Computed values

Calculations on Heusler Pd2HfGa with r2SCAN0 yield an average volume per atom of 16 Å³ per atom.

With r2SCAN+rVV10, we obtain for Nd3Ni13B2 in P6/mmm an average volume per atom of 13 Å³ per atom. Measurements on it find a volume of 13.14 Å³/atom (diffraction).

Calculations on gamma-Ag2WO4 in Fd-3m with r2SCAN+D4 yield an average volume per atom of 14 Å³ per atom.

With r2SCAN0, we obtain for Cs2AgBiBr6 in Fm-3m an average volume per atom of 36 Å³ per atom.

Calculations on Tl2O in R-3m with HSE06 hybrid DFT yield an average volume per atom of 24 Å³ per atom. Experiment gives it a volume of 22.51 Å³/atom (diffraction).

With r2SCAN+D4, we obtain for Fe2P-type Pt2Ge an average volume per atom of 15 Å³ per atom.

With optB86b-vdW, we obtain for chalcopyrite AgGaTe2 an average volume per atom of 31 Å³ per atom. In experiments on it, the volume is 29.51 Å³/atom (diffraction).

Calculations on AuIn2 in Fm-3m with vdW-DF-cx yield an average volume per atom of 24 Å³ per atom. Experimentally, AuIn2 (Fm-3m) has a volume of 22.91 Å³/atom (diffraction).

With optB86b-vdW, we obtain for KV2O4(IO3)3 in Ima2 an average volume per atom of 15 Å³ per atom. Measurements on it find a volume of 15.30 Å³/atom (293 K, diffraction).

Calculations on LuCo3B2 in P6/mmm with r2SCAN meta-GGA yield an average volume per atom of 10 Å³ per atom. In the lab, it shows a volume of 10.77 Å³/atom (diffraction).

Calculations on CdSiP2 in I-42d with revPBE+D3 yield an average volume per atom of 21 Å³ per atom.

With optB88-vdW, we obtain for HfPtSn in F-43m an average volume per atom of 22 Å³ per atom. As measured, it has a volume of 20.94 Å³/atom (diffraction).

Calculations on cubic GaAs with B3LYP yield an average volume per atom of 24 Å³ per atom. As measured, it has a volume of 22.59 Å³/atom (diffraction).

With vdW-DF2, we obtain for YRh2 in Fd-3m an average volume per atom of 19 Å³ per atom. When it is measured, the volume is 17.56 Å³/atom (diffraction).

With RPBE, we obtain for orthorhombic CaH2 an average volume per atom of 12 Å³ per atom. When CaH2 (Pnma) is measured, the volume is 12.25 Å³/atom (150 K, diffraction).

With DFT-LDA, we obtain for 6H-Ba3ZnSb2O9 an average volume per atom of 14 Å³ per atom. In experiments on Ba3ZnSb2O9 (P63/mmc), the volume is 14.29 Å³/atom (diffraction).